Simulation summary

[HSE03] ZnSiO3 (Cm): theoretical smallest direct gap = 2.496 eV
[HSE06@PBE] TaK2SbO6 (P4/mmm, no. 123): theoretical smallest direct gap = 3.008 eV
[LAK] ordered Ge0.75Si0.25O2 (C2/m, no. 12), +1% uniaxial deformation along [001]: theoretical smallest direct gap = 3.350 eV
[HSE06@PBE] monoclinic ZrO2 (P21/c), -2.25% biaxial strain in the (010) plane: theoretical smallest direct gap = 6.000 eV [experiment: unstrained ZrO2 (monoclinic, P21/c): smallest direct gap 5.3 eV (electron energy loss spectroscopy)]
[DFT-r2SCAN] ScN (P63mc, no. 186), with the lattice vectors of InN: theoretical smallest direct gap = 3.300 eV [experiment: unstrained ScN (rock-salt, Fm-3m): smallest direct gap 2.1 eV]
[HSE03] ordered W0.5Mo0.5Te2, 2D sheet, -1.2% in-plane biaxial strain: theoretical smallest direct gap = 1.548 eV
[PBEsol0] ordered In0.2Ga0.8N (I-4, no. 82): theoretical smallest direct gap = 3.058 eV [experiment: In0.2Ga0.8N (alloy, P63mc): band gap 2.58 eV (film, 51 nm, band-edge photoluminescence peak)]
[DFT-PBE] Au3KS2 (C2/m, no. 12), +1.5% uniaxial deformation along [001] (remark: doubtful: it relaxed to a cell whose proportions differ from the given one's by over 8%): theoretical smallest direct gap = 1.325 eV
[DFT (LDA)] CsGeI3 (P21/m, no. 11): theoretical smallest direct gap = 2.558 eV [experiment: CsGeI3 (R3m): band gap 1.6 eV]
[GW (G0W0@LDA)] t-HfO2: theoretical smallest direct gap = 6.596 eV [experiment: HfO2 (monoclinic, P21/c): smallest direct gap 5.61 eV (powder, 300 K, diffuse reflectance)]
[PBE0@PBE] RbYCdN2 (P222): theoretical smallest direct gap = 1.869 eV
[GLLB-SC] ordered InTe0.25Se0.25S0.5, 2D sheet, uniaxial strain of +2% in the sheet plane, transverse to the shortest primitive vector, no Poisson relaxation: theoretical smallest direct gap = 2.255 eV
[PBEsol+D3(BJ)] CdZnSeTe (P3m1): theoretical smallest direct gap = 0.531 eV
[HSE06@PBE] ordered AlTe0.5Se0.5 (R3m, no. 160): theoretical smallest direct gap = 2.015 eV
[PBE0@PBE] ordered LiTa0.5Nb0.5O3 (P4/mmm, no. 123): theoretical smallest direct gap = 4.666 eV
[HSE06@PBE] ordered Mg0.25Cd0.5Zn0.25O (Cm, no. 8), at 5 GPa: theoretical smallest direct gap = 1.881 eV
[DFT-PBEsol] InCl (Cmcm, no. 63), -1.2% uniaxial deformation along [010]: theoretical smallest direct gap = 1.043 eV
[DFT-r2SCAN] willemite-II Si3N4: theoretical smallest direct gap = 4.916 eV [experiment: Si3N4 (γ, spinel, Fd-3m): band gap 5.05 eV (direct)]
[GW (G0W0@PBE)] PbLi2TeO6 (R3, no. 146): theoretical smallest direct gap = 2.043 eV
[HSE06@PBE] ordered Sn0.25Ge0.75O2 (Cmmm, no. 65): theoretical smallest direct gap = 2.997 eV
[PBE0@PBE] WTe2, 2D sheet: theoretical smallest direct gap = 2.300 eV
[DFT-PBEsol] TiBaO3 (Amm2, no. 38): theoretical smallest direct gap = 2.457 eV [experiment: TiBaO3 (tetragonal, P4mm): smallest direct gap 3.13 eV (single crystal, 298 K, from k^2 extrapolation, optical absorption edge)]
[DFT-PBE] cubic perovskite NbKO3: theoretical smallest direct gap = 2.174 eV
[HSEsol] CuAg3Cl4 (R-3m, no. 166): theoretical smallest direct gap = 1.633 eV
[r2SCANh] wurtzite CuCl: theoretical smallest direct gap = 1.866 eV [experiment: CuCl (F-43m): band gap 3.4 eV (direct)]
[DFT-PBEsol] ordered Sn0.125Si0.875 (I-42m, no. 121): theoretical smallest direct gap = 0.537 eV
[HSE06@PBE] ordered Ge1.5Si1.5N4 (Pm, no. 6), -0.75% uniaxial deformation along [010]: theoretical smallest direct gap = 4.925 eV
[HSE06@PBE] SrKCO3F (P-6m2, no. 187): theoretical smallest direct gap = 5.998 eV [experiment: optical gap 6.36 eV (single crystal, UV transmission cut-off wavelength)]
[HSE06@PBE] ordered AlP0.5Sb0.5 (P3m1, no. 156): theoretical smallest direct gap = 0.927 eV
[DFT-PBEsol] elpasolite LaLiCs2I6: theoretical smallest direct gap = 3.098 eV
[PW91] Mg8S7Se (P3m1): theoretical smallest direct gap = 2.670 eV
[DFT-PBE] Cs2TiCl6 (Fm-3m), +1.5% shear strain between [110] and [001]: theoretical smallest direct gap = 2.255 eV